DFT results

Calculations on Ag5PO4F2 (Amm2) with r2SCAN meta-GGA yield a ΔEf of -1.22 eV/atom.

Calculations on Rh3Zn2Sb (P-3m1, #164) with DFT (PBEsol) yield a volume per atom of 14.4 A^3/atom.

Calculations on Fe3Pd5 (Cmmm, #65) (opposite spins on successive (100) layers) with v2-sregTM yield a calculated energy band gap of 0.00 eV.

Calculations on Nb6Mg3Ag (Amm2, #38) with r2SCAN-L (remark: doubtful: it includes the strain energy of another functional's geometry) yield a ΔEf of 0.13 eV/atom.

With PBEsol+SOC, we obtain for Li3RhH6 (C2/m, #12) a calculated energy band gap of 2.96 eV.

With r2SCAN meta-GGA, we obtain for In2S3 (R-3c) (+3.6% shear strain between [11-20] and [1-100]) a harmonic average of the effective mass of holes over crystal directions of 0.680 m0, a strain energy per atom of 2.595 meV atom⁻¹ and a shearing stress of 1.026 GPa.

Calculations on Ti5C4N (Immm, #71) with DFT (PBEsol) yield a ΔEf of -1.15 eV/atom.

With HSE12s, we obtain for Fe2BC3 (Fmm2) (remark: doubtful: it relaxed to a cell whose proportions differ from the given one's by over 8%) a density of electronic states g(E) within roughly 0.4 eV on either side of the Fermi level of 0.157 states/eV per atom, a spin polarization near EF of -14.50 % and a highest spin moment of any atom of 3.430 Bohr magnetons.

With DFT (PBEsol), we obtain for LaHg2Zn (Fm-3m, #225) a ΔEf of -0.42 eV/atom.

Calculations on SrY2S3 (P-3m1) (started as P-3m1 (form 2)) with rSCAN (remark: doubtful: it includes the strain energy of another functional's geometry) yield a ΔE relative to P-3m1 (form 1) of -5.210 meV atom⁻¹.

Calculations on Mg3Pd4Ga2 (P-3m1, #164) (-2.4% equibiaxial strain in (0001)) with HSE12 yield a volume per atom of 15.1 A^3/atom.

Calculations on bismuth oxyselenide (I4/mmm, #139) (-0.8% strain applied along the [100] axis) with HSE06 hybrid DFT yield a unit cell dimension c of 12.27 angstrom, a crystallographic density Dx of 9.579 g/cc, an average nearest-neighbour interatomic distance of 2.497 angstrom, a min. Se–1NN distance of 3.277 angstrom, a maximum distance from Se to its first-shell neighbors of 3.889 angstrom and a mean transverse normal strain of 0.244 %. Experimentally, unstrained Bi2O2Se (tetragonal layered, I4/mmm) has a = 3.88, c = 12.16 Å.